NaScTe2 (R-3m): theory against experiment

Band gap
- calculated, DD-r²SCANH with spin-orbit coupling: 1.36 eV
- calculated, LAK: 1.21 eV
- calculated, OFR2: 0.83 eV
- calculated, GAM: 0.84 eV
- calculated, PBE: 0.69 eV
- calculated, evGW0@r²SCAN: 2.07 eV
- calculated, GW (G0W0@HSE06): 1.91 eV
- calculated, r²SCAN+rVV10: 0.95 eV
- calculated, LDA: 0.39 eV
- calculated, r2SCAN: 1.01 eV
- calculated, TASK: 1.40 eV
- calculated, G0W0 with spin-orbit coupling: 1.65 eV
- calculated, PBEsol: 0.53 eV
- calculated, HSE06: 1.44 eV
- expt.: 1.2 eV (powder, optical absorption)